Simulation summary

GeBi<sub>2</sub>Te<sub>4</sub> (I-4m2) | PET-OMAD-S (machine-learned potential) (remark: without LO-TO splitting) | highest phonon wavenumber at q = 0 (without LO–TO splitting) 109 cm-1 [observed: GeBi2Te4 (R-3m): highest zone-centre phonon = 152 cm⁻¹ (single crystal, 300 K, Raman scattering)]
ZrHf3O8 (P2/m) | SevenNet-0 (machine-learned potential) | lowest optical-branch frequency at the BZ center (negative for an imaginary mode) 72.24 cm-1
In2Ga2SeTe3 (Fmm2), +3% biaxial strain in the (100) plane | r2SCAN meta-GGA | computed E<sub>g</sub> (direct) 0.873 eV
Al2PAs (P-4m2) | PBE0 | computed electronic band gap 2.76 eV
Sc2AlN3 (C2/c), +1.5% biaxial strain in the (100) plane | DFT (PBEsol) | strain energy per atom 6.864 meV per atom | direction-averaged in-plane stress σ<sub>ip</sub> (positive for tension) 7.441 GPa
ordered Cd<sub>0.5</sub>Zn<sub>0.5</sub>O (P3m1), -2.25% equibiaxial strain in (0001) | PET-OMAD-S (machine-learned potential) | lowest optical-branch frequency at the BZ center (negative for an imaginary mode) 57.67 cm-1
Cd<sub>7</sub>Al (P4/mmm) | r2SCAN meta-GGA | computed electronic band gap 0.00 eV
ordered W<sub>0.5</sub>Mo<sub>0.5</sub>O<sub>3</sub> (P2<sub>1</sub>), uniaxial ε_[100] = +3%, ε<sub>⊥</sub> = 0 | DFT (PBEsol) | average nearest-neighbor distance 1.791 Å | distance from oxygen to the closest atom in its first coordination shell 1.724 Å | maximum first-shell bond length around oxygen 2.020 Å
ordered In<sub>0.5</sub>Al<sub>0.5</sub>Sb (P-4m2) | HSE06 hybrid DFT | computed E<sub>g</sub> (direct) 1.381 eV
Cd<sub>5</sub>HgS<sub>3</sub>Te<sub>3</sub> (P3m1) | PET-MAD-S 1.6 (machine-learned potential) | volume per atom 30.2 Å^3/atom
ZrPtS<sub>4</sub>, nanosheet, +2% in-plane uniaxial strain perpendicular to the shortest lattice vector | GFN1-xTB (tight binding) | computed electronic band gap 0.82 eV
BaCd<sub>2</sub>P<sub>2</sub> (P-3m1) | PET-OMAD-S+D3(BJ) (machine-learned potential) | volume per atom 23.7 Å^3/atom
isoferroplatinum (Pt<sub>3</sub>Fe) | EAM (force field) (remark: not the ground state) | Voigt–Reuss–Hill shear modulus 78.44 GPa | E<sub>VRH</sub> 214.9 GPa | stiffness matrix element C11 346.5 GPa | stiffness matrix element C12 239.5 GPa | stiffness matrix element C44 101.4 GPa | Poisson's ratio (Hill) 0.370
Ni8Ge3Si5 (Cm) | DFT (PBEsol) | formation energy from the elements -0.50 eV atom⁻¹
C15 ZrMn2 (Fd-3m), no spin | r2SCAN meta-GGA (remark: doubtful: it includes the strain energy of another functional's geometry) | energy relative to the FM-initialized state 209.8 meV per Mn atom
K2BaGeO4 (I-4), at 12 GPa | HSE06@PBE | computed E<sub>g</sub> (direct) 5.491 eV
SrHfCu2Sb4 (P4mm) | PW91 | DOS within ~0.2 eV of E<sub>F</sub> 0.379 states/eV per atom
GaPb<sub>3</sub> (P6<sub>3</sub>/mmc), +3% equibiaxial strain in (0001) | MACE-MPA-0 (machine-learned potential) | volume per atom 29.7 Å^3/atom
Ag<sub>2</sub>Mg<sub>2</sub>CS (P4mm) | DFT (PBEsol) | computed E<sub>g</sub> (direct) 0.356 eV
MgGeN<sub>2</sub> (P3m1), -1% equibiaxial strain in (0001) | DFT (PBEsol) (remark: doubtful: the gap is so narrow that the bands may be inverted) | CBM effective mass 0.13 m_0
In2Al2S3Se (Pm) | GW (G0W0@PBE) | computed E<sub>g</sub> (direct) 2.576 eV
ordered In<sub>0.5</sub>Ga<sub>0.5</sub>Te, nanosheet | HSE06@PBE | computed electronic band gap 2.05 eV
NaPd<sub>4</sub>Sb<sub>2</sub> (R-3m) | SevenNet-0 (machine-learned potential) (remark: without LO-TO splitting) | highest phonon wavenumber at q = 0 (without LO–TO splitting) 171 cm-1
TaMo<sub>3</sub> (Cmmm) | DFT (PBEsol) | volume per atom 15.9 Å^3/atom
ordered MoS<sub>1.5</sub>Se<sub>0.5</sub> (P3m1), -0.5% uniaxial deformation along [11-20] | GW (G0W0@PBE) | computed electronic band gap 1.13 eV [observed: MoS1.5Se0.5 (alloy, P63/mmc): optical gap = 1.79 eV (1 layer, photoluminescence)]
ScN (P63/mmc), -0.75% biaxial strain in the (0001) plane | DFT (PBE) | volume per atom 13.4 Å^3/atom [observed: unstrained ScN (Fm-3m): volume = 10.94 Å³/atom (diffraction)]
ordered In<sub>0.5</sub>Al<sub>0.5</sub>P<sub>0.5</sub>Sb<sub>0.5</sub> (Pmm2), 1.5 GPa | PET-OMat-S (machine-learned potential) | volume per atom 21.9 Å^3/atom
W<sub>2</sub>MoSi<sub>6</sub> (C222), +2.4% equibiaxial strain in (100) | DFT (PBEsol) | volume per atom 13.8 Å^3/atom
TiSn<sub>2</sub>SiO<sub>8</sub> (P3m1) | MS2 | hole conductivity effective mass (directional harmonic mean) 3.175 m_0
AgTaP<sub>2</sub> (R-3m), 10 GPa | DFT (PBE) | volume per atom 16.0 Å^3/atom
ordered Hf<sub>0.5</sub>Zr<sub>0.5</sub>O<sub>2</sub> (P-4m2), +0.8% uniaxial deformation along [001] | SCAN | computed E<sub>g</sub> (direct) 4.988 eV
BaSrSbCl (P4/mmm) | DFT (PBEsol) | Voigt–Reuss–Hill shear modulus 17.61 GPa | E<sub>VRH</sub> 44.43 GPa | stiffness matrix element C11 53.09 GPa | stiffness matrix element C12 30.05 GPa | stiffness matrix element C13 6.55 GPa | stiffness matrix element C33 87.44 GPa